First-principles data

Li2Ni3SbO8 (space group R-3m) by MACE-MPA-0 (machine-learned potential) => cell volume per atom 10.4 Å³ per atom
Ce3ZrO8 (space group C2/c), +1.2% biaxial strain in the (010) plane by PET-OMat-S (machine-learned potential) => cell volume per atom 13.5 Å³ per atom
PbZnSSe (space group P4/mmm) by DFT-PBEsol => cell volume per atom 22.7 Å³ per atom
ReSSe (space group R3m) by PBE+D3(BJ) => cell volume per atom 17.8 Å³ per atom
half-Heusler TiFeSb by AM05 => cell volume per atom 17.0 Å³ per atom
CuAl3 (space group P4/mmm) by DFT-PBE => cell volume per atom 15.1 Å³ per atom
Cs2VGe3O9 (space group P63/m) by PBE+U => cell volume per atom 16.1 Å³ per atom
Ga4P3As (space group Amm2) by GFN1-xTB (tight binding) => cell volume per atom 22.8 Å³ per atom
rock-salt calcium sulphide by revPBE+D3(BJ) => cell volume per atom 22.3 Å³ per atom [measured: volume 23.03 Å³/atom (diffraction)]
B2 MnAu (space group Pm-3m) by SevenNet-0 (machine-learned potential) => cell volume per atom 16.8 Å³ per atom
B2 YZn (space group Pm-3m) by DFT-r2SCAN => cell volume per atom 22.6 Å³ per atom [measured: volume 22.56 Å³/atom (diffraction)]
ordered Ga0.75Al0.25As (space group Pm) by PET-MAD-S 1.6 (machine-learned potential) => cell volume per atom 22.9 Å³ per atom
Pt3Cu2Hg3 (space group P4mm), ε_biax = +1% in the (001) plane by PET-MAD-S 1.6 (machine-learned potential) => cell volume per atom 16.8 Å³ per atom
CrWMo2O12 (space group Imm2) by PET-MAD-S 1.6 (machine-learned potential) (remark: doubtful: it relaxed to a cell whose proportions differ from the given one's by over 8%) => cell volume per atom 14.1 Å³ per atom
Au3Ag5 (space group Pm) by EAM (force field) => cell volume per atom 17.0 Å³ per atom
nickel(II) niobate (space group P-1) by PET-OMat-S (machine-learned potential) => cell volume per atom 13.0 Å³ per atom [measured: NiNb2O6 (Pbcn): volume 11.09 Å³/atom (diffraction)]
ordered Ga0.5Al0.5Sb0.75As0.25 (space group R3m) by CHGNet 0.3.0 (machine-learned potential) => cell volume per atom 27.9 Å³ per atom
YSc2In2N5 (space group Cmmm) by DFT-r2SCAN => cell volume per atom 12.7 Å³ per atom
InGa6AlN8 (space group Cm) by GFN1-xTB (tight binding) => cell volume per atom 13.4 Å³ per atom
NaBi (space group P4/mmm) by SevenNet-0 (machine-learned potential) => cell volume per atom 29.2 Å³ per atom
B20 RuGe (space group P213) by CHGNet 0.3.0 (machine-learned potential) => cell volume per atom 14.5 Å³ per atom
Cs2LiInI6 (space group P4/mmm) by PET-OMAD-S (machine-learned potential) => cell volume per atom 41.1 Å³ per atom
CdZn4S5 (space group R3m) by MACE-MPA-0 (machine-learned potential) => cell volume per atom 21.3 Å³ per atom
Sr3AlAs3 (space group Cmce) by PET-OMAD-S (machine-learned potential) => cell volume per atom 28.0 Å³ per atom [measured: volume 28.48 Å³/atom (200 K, diffraction)]